compound; space group; system; method; remark; result; observed
Cs2SiCl4Br2; I4/mmm; -; DFT-LDA; -; "elastic stiffness coefficient c13 14.21 GPa; elastic stiffness coefficient c33 23.55 GPa; elastic stiffness coefficient c44 12.13 GPa; ν_VRH 0.282; polycrystalline P-wave velocity 2.828 km/s; aggregate shear-wave velocity VS 1.558 km/s"; -
SrBi2S6; P-31m; uniaxial [1-100] strain of +1%; HSE06 hybrid DFT; -; calculated E_gap 0.8 eV; -
ordered ZnTe0.5Se0.5; Cm; +2.4% equibiaxial strain in (001); r2SCAN meta-GGA; without LO-TO splitting; top zone-centre optical mode 231 1/cm; -
RbMgAgTe2; I-4m2; -; PET-OMat-S (machine-learned potential); -; formation energy from the elements -0.8 eV atom⁻¹; -
Ba3Zr2SnO9; P-3m1; -; PET-OMAD-S (machine-learned potential); -; "lowest optical-branch frequency at the BZ center (negative for an imaginary mode) 86.06 1/cm; isotropic average of the lattice thermal conductivity tensor at 300 K 4.657 W/(m K); κ_lat ⊥ c at 300 K 4.682 W/(m K); c-axis phonon thermal conductivity κph at T = 300 K 4.608 W/(m K); isotropic average of the lattice thermal conductivity tensor at 300 K in the absence of isotopic disorder 4.679 W/(m K)"; -
WMo2; Cmmm; -; mBEEF; -; calculated E_gap 0.0 eV; -
TiP4; C2/m; fixed VP4 cell; r2SCAN meta-GGA; -; "density of states N(E) averaged over approximately EF ± 0.2 eV 0.403 states/eV per atom; Drude plasma energy ħω_p averaged over directions 3.998 eV; orientationally averaged ρλ figure of merit 16.09 10⁻¹⁶ Ω m²"; -
TiCu2; P6/mmm; -; rMS-RPBEl; -; formation energy from the elements -0.1 eV atom⁻¹; -
CdIn2GeO6; R3; -; r2SCAN meta-GGA; -; calculated E_gap 1.7 eV; -
TaNb2Mo5; I4/mmm; fixed TaW2Mo5 cell; HSE06 hybrid DFT; -; density of states N(E) averaged over approximately EF ± 0.2 eV 0.382 states/eV per atom; -
MnSnN2; I-42d; -; PET-OMat-S (machine-learned potential); not the ground state; lowest optical-branch frequency at the BZ center (negative for an imaginary mode) 132.6 1/cm; -
In2Si2O7; P21/c; -; DFT-LDA; doubtful: it includes the strain energy of another functional's geometry; formation energy from the elements -2.6 eV atom⁻¹; -
Ca2SiO4; Fddd; -; rigid-ion Morse (force field); -; V/N 13 Å³ per atom; Ca2SiO4 (P21/c): volume = 12.36 Å³/atom (diffraction)
BeOsGe; I4mm; -; r2SCAN meta-GGA; -; "lowest optical-branch frequency at the BZ center (negative for an imaginary mode) 178.0 1/cm; isotropic average of the lattice thermal conductivity tensor at 300 K 28.93 W/(m K); κ_lat ⊥ c at 300 K 30.73 W/(m K); c-axis phonon thermal conductivity κph at T = 300 K 25.35 W/(m K); isotropic average of the lattice thermal conductivity tensor at 300 K in the absence of isotopic disorder 33.11 W/(m K)"; -
LiTaPtZn; F-43m; -; PET-OMat-S (machine-learned potential); -; compression modulus 159 GPa; -
TiO2-II; Pbcn; uniaxial [010] strain of -1.2%; PBEsol+U; -; "elastic strain energy 1.081 meV/atom; axial stress under uniaxial loading (tensile positive) -2.692 GPa"; -